Simulation summary

Task: estimate the r²SCAN+rVV10 result for Cs$_2$CuZn$_2$Se$_4$ in Ibam.
Answer: V/N 28 A^3/atom

Task: estimate the r²SCAN+D4 result for CH$_3$OSCl in P2$_1$/c.
Answer: V/N 13 A^3/atom

Task: estimate the r²SCAN+D3 result for Zr$_2$SBr$_2$ in R-3m.
Answer: V/N 23 A^3/atom

Q: What does PBE give for NdAuSb in P6$_3$/mmc?
A: The V/N is 26 A^3/atom.
Experimentally, it has a volume of 24.94 Å³/atom (295 K, diffraction).

Q: What does PBE give for Lu$_7$Ir$_2$Se$_2$ in Imm2?
A: The V/N is 24 A^3/atom.

Q: What does r²SCAN give for BeB$_2$C$_2$ in Cc?
A: The V/N is 8 A^3/atom.

Task: estimate the r²SCAN result for AgNO$_3$ in R3c.
Answer: V/N 13 A^3/atom
Experiment gives AgNO3 (Pbca) a volume of 12.97 Å³/atom (diffraction).

Task: estimate the PBE result for MnW$_2$O$_7$ in R-3.
Answer: V/N 22 A^3/atom

Q: What does r²SCAN give for LiZn$_2$GaO$_4$ in Cmcm?
A: The V/N is 12 A^3/atom.

Q: What does r²SCAN+rVV10 give for HgBrF in P4/nmm?
A: The V/N is 19 A^3/atom.

Task: estimate the r²SCAN+U result for CeNb$_3$O$_9$ in Ima2.
Answer: V/N 14 A^3/atom

Task: estimate the r²SCAN result for Mn3FeSb4 in Cmce.
Answer: V/N 21 A^3/atom